formula & space group & system & theory & remark & result & measured \\
\hline
Cu$_{2}$AuSn$_{2}$ & P3m1 & under 3 GPa pressure & LDA & - & electronic density of states near the Fermi level (within about 0.2 eV) 0.380 states/eV per atom & - \\
Ti$_{3}$VC$_{2}$Ga$_{2}$ & P3m1 & - & r²SCAN & - & ρ$_{ab}$ (phonon-limited, 300 K) 26.87 μΩ-cm; phonon-limited electrical resistivity ρ$_{c}$ at 300 K 52.08 μΩ-cm; electron mean free path (EMFP) at 300 K 8.528 nm & - \\
RbLiBr2 & Immm & +1.5% uniaxial strain along [100] & HSE06 & - & theoretical energy gap 5.39 eV & - \\
tetragonal zirconium oxide & - & under 20 GPa pressure & HSE06+BSE & - & n(589 nm) with excitonic effects 2.353 & ZrO2 (tetragonal, P42/nmc): refractive index 2.05 (film, visible region, approximate) \\
HgZn$_{2}$SeTe$_{2}$ & P2 & - & PBEsol & - & electronic density of states near the Fermi level (within about 0.4 eV) 0.051 states/eV per atom; highest Γ-point phonon frequency of the simulation cell 204.2 cm⁻¹ & - \\
RuRh$_{2}$Ga$_{3}$ & P4/mmm & - & PET-OMat-S (machine-learned potential) & - & ΔE$_{f}$ -0.56 eV atom⁻¹ & - \\
TiRu$_{2}$RhAl$_{2}$ & Cmmm & - & PET-OMat-S (machine-learned potential) & - & ΔE$_{f}$ -0.84 eV atom⁻¹ & - \\
YNiZn$_{4}$ & R3m & lattice parameters set to YPdZn$_{4}$ values & HSE06 & - & electronic density of states near the Fermi level (within about 0.2 eV) 0.517 states/eV per atom & - \\
ordered MgSi$_{0.5}$Ge$_{0.5}$P$_{0.5}$Sb$_{1.5}$ & P1 & - & PBEsol & - & ΔE$_{f}$ -0.10 eV atom⁻¹ & - \\
ordered Mg$_{0.4}$Cd$_{0.6}$S & R3m & under 2 GPa pressure & PBEsol & - & theoretical energy gap 1.66 eV & - \\
ordered In$_{0.5}$Ga$_{0.25}$Al$_{0.25}$As & Amm2 & - & PBEsol & - & ΔE$_{f}$ -0.27 eV atom⁻¹ & - \\
Cu$_{2}$ZrCl$_{6}$ & R3 & - & rVV10 & doubtful & electron effective mass m* 2.87 m0 & - \\
AlN (aluminum nitride) & Fm$\bar{3}$m & (111) biaxial strain, ε = -1.5% & vdW-DF-C09 & - & atomic volume 8.2 Å³/atom & unstrained AlN (P63mc): volume 10.43 Å³/atom (diffraction) \\
Sc$_{2}$TiNb$_{3}$Mo$_{3}$Ga$_{3}$ & Cmm2 & - & PET-OMAD-S (machine-learned potential) & - & bulk modulus B$_{0}$ 135 GPa & - \\
Nb$_{6}$Mo$_{4}$CoRu & I4/mmm & - & r²SCAN & - & density 9.367 g/cm³; nearest-neighbor distance averaged over all atoms 2.757 Å; lattice parameter a 4.528 Å; c 19.05 Å; average bond length from Co to its 14 closest atoms 2.935 Å; average bond length from Ru to its 14 closest atoms 2.937 Å & - \\
Gd$_{3}$HfO & P$\bar{4}$m2 & - & MACE-MPA-0 (machine-learned potential) & - & Debye characteristic temperature from elastic data 244.4 K & - \\
Ti$_{2}$RhZn & Fm$\bar{3}$m & lattice parameters set to Sc$_{2}$RhZn values & r²SCAN & - & theoretical energy gap 0.00 eV & - \\
MgNiO$_{2}$ & I4$_{1}$/amd & (001) biaxial strain, ε = +1% & OFR2 & not the ground state & theoretical energy gap 0.33 eV & - \\
HfNbMo & Imma & - & PBEsol & - & ΔE$_{f}$ -0.09 eV atom⁻¹ & - \\
CSi$_{5}$ & Imm2 & - & HSE06 & doubtful: it includes the strain energy of another functional's geometry & ΔE$_{f}$ 0.14 eV atom⁻¹ & - \\
Ca$_{3}$Mg$_{3}$Zn$_{2}$ & P$\bar{6}$2m & - & PET-OMAD-S (machine-learned potential) & - & G$_{VRH}$ 14.39 GPa; isotropic Young's modulus in the Voigt–Reuss–Hill (VRH) scheme 37.34 GPa; single-crystal elastic constant C11 51.13 GPa; single-crystal elastic constant C12 20.57 GPa; single-crystal elastic constant C13 25.66 GPa; single-crystal elastic constant C33 34.35 GPa & - \\
ZrNbWPd & Immm & ε_[010] = -1%, uniaxial & PBEsol & - & electronic density of states near the Fermi level (within about 0.2 eV) 0.743 states/eV per atom; strain energy E$_{s}$ 0.801 meV per atom; uniaxial normal stress (compression negative) -1.720 GPa & - \\
SrCu$_{2}$Se$_{2}$ & I4/mmm & - & r²SCAN & without LO-TO splitting & top zone-centre optical mode 188 cm⁻¹ & - \\
MgRhCu$_{2}$ & I4/mmm & - & PBEsol & - & electronic density of states near the Fermi level (within about 0.2 eV) 0.553 states/eV per atom; Fermi-surface average of v$_{F}$ 4.260 10⁵ m/s; G$_{VRH}$ 40.03 GPa; isotropic Young's modulus in the Voigt–Reuss–Hill (VRH) scheme 109.7 GPa; single-crystal elastic constant C11 194.9 GPa; single-crystal elastic constant C12 87.85 GPa & - \\
Ti2PtPdGa2 & P-6m2 & at 12 GPa & HSE06 & - & atomic volume 14.2 Å³/atom & - \\
Ti2PdAg & Fm-3m & on the lattice of Sc2PdAg & PBEsol & - & magnetic moment per atom 0.43 μB/atom & - \\
Ba$_{3}$SiS$_{4}$O & R3m & lattice parameters set to Ba$_{3}$GeS$_{4}$O values & r²SCAN & - & lowest Γ-point phonon frequency excluding acoustic modes (imaginary reported as negative) 35.91 cm⁻¹ & - \\
Ta$_{2}$Ti$_{4}$C$_{3}$N$_{3}$ & P3m1 & - & r²SCAN & - & electrical resistivity at 300 K 49.7 μΩ-cm & - \\
AgCo2MnN & P4/mmm, tetragonal & - & PET-OMat-S (machine-learned potential) & without LO-TO splitting & top zone-centre optical mode 514 cm⁻¹ & - \\
AgTlSnCl$_{6}$ & P312 & - & PBEsol & - & atomic volume 29.6 Å³/atom & - \\
ordered W$_{1.5}$Mo$_{1.5}$Rh & P$\bar{4}$m2 & - & PET-OMat-S (machine-learned potential) & without LO-TO splitting & top zone-centre optical mode 237 cm⁻¹ & - \\
Sr$_{4}$GeTeI$_{2}$ & P2/m & ε_[100] = +1.5%, uniaxial & r²SCAN-L & - & strain energy E$_{s}$ 0.938 meV per atom; uniaxial normal stress (compression negative) 0.593 GPa & - \\